Calculated properties

compound  symmetry  case  theory  volume per atom [A^3/atom]  measured
AsCu3Se2Te2  #5  uniaxially strained by +1% along [001]  HSEsol+SOC  23.2  -
AgLiO2  #12  -  DFT (PBEsol)  10.7  -
GePtZr  #186  -  DFT (PBEsol)  17.5  GePtZr (Pnma): volume = 16.91 Å³/atom (295 K, diffraction)
Hf2Ir6Pt3Zr  #12  under biaxial strain of +1.5% in the (001) plane  DFT-LDA  15.3  -
Ga3InSTe3  #156  at p = 1 GPa  HSE06+D3  28.6  -
AgCd2Cl2F4Tl  #107  at p = 1 GPa  DFT-LDA  18.4  -
O6SnTi2  #162  -  MS1  10.9  -
CaIn3  #221  -  PET-OMat-S (machine-learned potential)  26.6  -
Pb4SSe2Te  R3m  -  hybrid DFT (HSE06)  29.9  -
V2CAl  R-3m  -  DFT-LDA  11.6  -
Cl3H4NPb  #146  -  DFT (r2SCAN)  19.6  -
chalcopyrite As2GeZn  -  at p = 2 GPa  DFT-LDA  21.1  As2GeZn (I-42d) at ambient pressure: volume = 22.40 Å³/atom (diffraction)
La2LiS8Y3  #1  -  hybrid DFT (HSE06)  21.6  -
MnNb4  #87  under biaxial strain of +2% in the (001) plane  hybrid DFT (HSE06)  16.8  -
LaNi2ScSn2  #164  at p = 2 GPa  rev-vdW-DF2  20.3  -
Br6Cs2HgSn  #148  under biaxial strain of +2.4% in the (0001) plane  DFT (r2SCAN)  37.7  -
FeNb2  #164  -  DFT-LDA  14.6  -
HgTe3Zn2  #44  -  DFT (PBEsol)  29.9  -
RbS2Y  #160  -  hybrid DFT (HSE06)  27.4  RbS2Y (R-3m): volume = 26.95 Å³/atom (302 K, diffraction)
In3N2PSc6  #12  -  PET-OMat-S (machine-learned potential)  18.9  -
AsIn4P3  #156  -  DFT (PBEsol)  26.1  -
Lu3GaAlN5  I4mm  -  DFT (PBEsol)  11.8  -
fluorite-type CoSi2  #225  uniaxially strained by -3% along [111]  LAK  12.5  unstrained CoSi2 (Fm-3m): volume = 12.87 Å³/atom (diffraction)
Ba2CdO6Se  #225  -  AM05  13.8  -